{"compound": "α-iron tetraphosphide", "method": "HSE06 hybrid DFT", "calculated least direct gap [eV]": 2.10, "measured": "band gap 0.32 eV (monoclinic, 300 K, thermal gap, twice the resistivity activation energy, resistivity vs temperature)"}
{"compound": "Ba2YbTaO6", "space_group": "Fm-3m", "method": "DFT-LDA", "energy of formation [eV per atom]": -3.4}
{"compound": "BaLa2In2S7", "space_group": "Pbam", "method": "revTPSS", "volume [Å³ per atom]": 24}
{"compound": "α-cobalt(II) orthosilicate", "method": "r²SCAN0", "isotropic shear modulus [GPa]": 66.1, "isotropic Young's modulus [GPa]": 174, "isotropic Poisson's ratio": 0.317, "elastic constant C11 [GPa]": 215, "elastic constant C12 [GPa]": 107, "elastic constant C13 [GPa]": 109, "measured": "shear modulus 62 GPa (ultrasonic resonance), Poisson's ratio 0.317 (300 K, isotropic aggregate average, from elastic constants)"}